CdSeTeZn (P3m1), neutral tellurium-site vacancy, 36-atom supercell, referenced to the pure elements
functional: PBEsol
formation energy: 2.96 eV

GeSi3 (Imm2), substitutional carbon on the germanium site, 1 out of 8
functional: MACE-MPA-0 (machine-learned potential)
substitution energy: 1.71 eV

Li2O4W (Fd-3m), neutral oxygen-site vacancy, 28-atom host supercell
functional: HSE06@PBE
calculated widest gap near the Fermi level: 3.416 eV
calculated gap between filled and empty levels: 3.416 eV
experimental value: undoped Li2O4W (R-3): optical gap 3.5 eV (indirect allowed Tauc fit, UV-Vis Kubelka-Munk Tauc plot)

MgO, (110) face, thickness t = 10.5 Å
functional: PBE0@PBE
calculated smallest direct gap: 4.348 eV
experimental value: bulk MgO (rock salt, Fm-3m): band gap 7.7 eV

LaMnFeIr2As12 (P-1)
functional: PBE
density: 8.270 g/cm³
mean distance to the nearest neighbour: 2.435 Å
lattice constant a: 7.360 Å
lattice constant b: 7.361 Å
lattice constant c: 7.366 Å
mean distance from Mn to its 6 nearest neighbours: 2.367 Å

wurtzite SeZn (P6_3mc), (11-20) face, thickness t = 4.0 Å
functional: LDA
surface energy: 0.43 J/m²
experimental value: SeZn (F-43m): surface energy 0.6 J/m² ((110) face, fracture energy, fracture experiments)

Na2CO3 (C2/m), B substituting for C, 25% B
functional: PBE
net spin moment of the cell: 0.974 μB
largest spin moment on one atom: 0.272 μB

chalcopyrite As2CdSn (I-42d), (110) face, thickness t = 8.6 Å
functional: PBEsol
electron affinity: 4.35 eV
experimental value: As2CdSn (I-42d): electron affinity 4.9 eV

Mg2N4SiSn (Pc)
functional: PBEsol
mean electron effective mass: 0.27 electron masses

In2SSe (R3m)
functional: LDA
calculated band gap: 0.38 eV

CdLa2PbPd4 (P-3m1), (10-10) face, thickness t = 12.1 Å
functional: revPBE
remark: doubtful: it includes the strain energy of another functional's geometry
surface energy: 1.05 J/m²

AlGaN2 (R3m), substitutional lead on the aluminum site, 1 out of 7
functional: SevenNet-l3i5+D3(BJ) (machine-learned potential)
substitution energy: 5.45 eV

MoSSe (P3m1), substitutional bismuth on the selenium site (site 2 of 4), 1 out of 12
functional: PBE+D3(BJ)
calculated gap between filled and empty levels: 0.000 eV

L11 CoPt (R-3m), (10-10) face, thickness t = 3.8 Å
functional: PBEsol
mean distance to the nearest neighbour: 2.473 Å
distance between the film's outermost nuclei: 2.903 Å
shortest distance between two atoms: 2.336 Å

GeO2 (P4_32_12), (100) face, thickness t = 5.0 Å
functional: HSE06
calculated band gap: 5.29 eV
experimental value: bulk GeO2 (rutile, P42/mnm): band gap 4.6 eV (single crystal, spectroscopic ellipsometry)

Ba2K5Sb3 (I4/mmm), (100) face, thickness t = 11.6 Å
functional: PBEsol
electron affinity: 2.24 eV

Cu2ZnSnS4 (I-4), under -0.8% of biaxial strain in the (001) plane
functional: PBEsol
lattice constant a: 5.339 Å
lattice constant c: 10.88 Å
experimental value: unstrained Cu2ZnSnS4 (kesterite, I-4): a = 5.433, c = 10.837 Å (298 K, powder XRD)

rock-salt RbF (Fm-3m), (001) surface, 8.4 Å film
functional: PBEsol
ionization potential: 5.77 eV

LaTe6Y (Amm2), nanosheet, number of layers: 2
functional: PBE+D3(BJ)
work function: 4.84 eV

AlAs3Ga2InP (Pm)
functional: PBEsol
volume: 23.3 Å³ per atom

omega-phase Hf
functional: PBEsol
lattice constant c: 3.063 Å
density: 13.91 g/cm³
mean distance from Hf to its 11 nearest neighbours: 3.122 Å
experimental value: Hf (hexagonal, P63/mmc): density 13.28 g/cm³ (293 K)

Ge2SSe (P21/m), sheet, 4 layers
functional: HSE06@PBE
electron affinity: 3.42 eV

Ga5InSe6 (Cm), nanosheet, number of layers: 2
functional: PBE+D3(BJ)
calculated band gap: 1.36 eV

PtTe (R-3m), substitutional phosphorus on the tellurium site, 12.5% P doping, +1% biaxial strain in the (0001) plane
functional: rev-vdW-DF2
lattice constant a: 4.026 Å
lattice constant c: 19.77 Å
mean distance from the doped site to its 3 nearest neighbours: 2.314 Å
change in volume per atom: -0.881 %

1T-S2Ta
functional: PBE+D3(BJ)
lattice constant a: 3.329 Å
lattice constant c: 5.795 Å
density: 7.317 g/cm³
mean distance to the nearest neighbour: 2.466 Å
mean distance from S to its 3 nearest neighbours: 2.466 Å
experimental value: a = 3.36, c = 5.9 Å (octahedral coordination), density 7.1 g/cm³ (1s, pycnometry)

CNNbV (P3m1), (11-20) face, thickness t = 5.8 Å
functional: PBEsol
calculated band gap: 0.00 eV

MgO5Zn4 (Imm2)
functional: PBEsol
calculated widest gap near the Fermi level: 0.994 eV
calculated gap between filled and empty levels: 0.994 eV
experimental value: Mg0.2Zn0.8O (wurtzite, P63mc): band gap 3.58 eV (film, 300 K, UV-Vis transmittance and reflectance)

chalcopyrite MgSiN2 (I-42d), neutral Si vacancy, 32-atom cell
functional: PBEsol
remark: doubtful
largest spin moment on one atom: 0.279 μB

B2 AlIr, (110) face, thickness t = 8.5 Å
functional: PBEsol
density of states within about 0.2 eV of the Fermi level: 0.410 states/eV per atom

Al2Ga2InSb5 (R3m)
functional: PBE
formation energy: -0.14 eV per atom

hexagonal NW (P-6m2)
functional: PBE
lattice constant a: 2.869 Å
lattice constant c: 2.905 Å
density: 15.87 g/cm³
mean distance to the nearest neighbour: 2.203 Å
shortest distance between two atoms: 2.203 Å
experimental value: a = 2.893, c = 2.826 Å (hexagonal, WC type (Bh), possibly oxygen-containing), density 15940 kg/m³, or 15.94 g/cm³ (hexagonal)

CGeSi4 (Imm2), (100) face, thickness t = 5.4 Å
functional: PBEsol
work function: 4.94 eV